TaPbSe2 [P-6m2] / PW91 / computed energy gap: 0.00 eV; vs experiment: band gap = 0 eV (a metal, no gap)
IrPtO₄ [P4̄2₁m] / LDA / computed energy gap: 0.00 eV
In₂Hf₂O₇(010) surface [C2/m], 9.0 Å film / PBEsol / computed energy gap: 2.75 eV
AuGa [Pnma], (001) surface, 12.7 Å film / rVV10 / computed energy gap: 0.00 eV; vs experiment: bulk AuGa (Pnma): band gap = 0 eV (a metal, no gap)